| crystal | space group | case | functional | remark | E$_{form}$ [eV/atom] | measured |
|---|---|---|---|---|---|---|
| Pb$_3$S$_2$Te | I4/mmm | - | LDA | - | -0.5 | - |
| GeNbCSn | P3m1 | - | PBE | - | 0.6 | - |
| NaNbO$_3$ | Pm-3m | - | LDA | - | -2.8 | NaNbO3 (Pbcm): formation enthalpy -1315.9 kJ/mol (298 K) |
| ordered PbHf$_{0.5}$Zr$_{0.5}$O$_3$ | P4/mmm | - | PBE | - | -2.5 | - |
| Pb$_2$SnS$_4$ | Ama2 | - | MACE-MPA-0 (machine-learned potential) | - | -0.4 | - |
| Ta$_3$WC$_4$ | C2/m | C2/m order with 46% unlike pairs | PW91 | doubtful: it includes the strain energy of another functional's geometry | -0.5 | - |
| Sc$_2$Ge$_2$S$_5$ | P-3m1 | - | LDA | - | -1.3 | - |
| Sc$_4$AgPb | P-6m2 | - | SevenNet-0 (machine-learned potential) | - | -0.3 | - |
| MoAg | Pm-3m | - | LDA | - | 0.9 | - |
| Sn$_3$S$_2$Se | I4/mmm | - | TPSS | - | -0.5 | - |
| CuSn$_4$ | Ccce | - | PBE | - | 0.0 | - |
| SrAl$_2$NbO$_6$ | I-42m | - | PBEsol | - | -2.7 | - |
| tetragonal GeO$_2$ | - | - | PBE | doubtful: it includes the strain energy of another functional's geometry | -1.6 | formation enthalpy -580.1 kJ/mol, or -2.004 eV/atom (298.15 K) |
| WSnTe$_4$ | P-6m2 | - | rev-vdW-DF2 | - | 0.0 | - |
| CdZrN$_2$ | R-3m | - | MACE-MPA-0 (machine-learned potential) | - | -0.7 | - |
| CuZn$_2$O$_3$ | I-4m2 | - | r²SCAN+rVV10 | doubtful: it includes the strain energy of another functional's geometry | -1.3 | - |
| ordered NiS$_{0.5}$Se$_{0.5}$ | R-3m | - | r²SCAN | doubtful: it includes the strain energy of another functional's geometry | -0.3 | - |
| In$_3$As$_2$Sb | Cm | - | LDA | doubtful: it includes the strain energy of another functional's geometry | -0.1 | - |
| KMgYH$_6$ | P3m1 | - | r²SCAN | - | -0.3 | - |
| TaSi7C4Ge4 | P3m1 | - | PET-MAD-S 1.6 (machine-learned potential) | doubtful: it includes the strain energy of another functional's geometry | 0.2 | - |
| HgZn$_2$PAs | P4mm | - | PBE | doubtful: it includes the strain energy of another functional's geometry | 0.1 | - |
| Na$_3$Cr$_6$Ag$_2$O$_{12}$ | P-1 | - | PBE+U | - | -2.0 | - |
| ReSTe | P6$_3$mc | - | PBE | doubtful: it includes the strain energy of another functional's geometry | 0.0 | - |
| NaTl | Fd-3m | - | PBE | - | -0.1 | formation enthalpy -37.6 kJ/mol, or -0.195 eV/atom (B32) |
| MoSeTe | Pm | - | LDA | doubtful: it includes the strain energy of another functional's geometry | -0.4 | - |
| NiCuZn$_2$ | Pmmm | - | PBE | - | -0.2 | - |
| CaMg$_2$Cl$_6$ | - | 2D slab | SevenNet-0 (machine-learned potential) | - | -2.1 | - |
| SrInPb | Pnma | - | PBEsol | - | -0.5 | - |
| Ca$_2$FeB$_2$O$_6$ | P2$_1$/c | - | PBE+U | - | -2.9 | - |
| Cs2RbTaS8 | I-42m | - | PBE | doubtful: it includes the strain energy of another functional's geometry | -0.8 | - |
| ZrPtS$_2$Se$_2$ | C2/m | - | r²SCAN+rVV10 | doubtful: it includes the strain energy of another functional's geometry | -1.0 | - |
| Ti3WGe8 | Amm2 | - | LDA | doubtful: it includes the strain energy of another functional's geometry | -0.2 | - |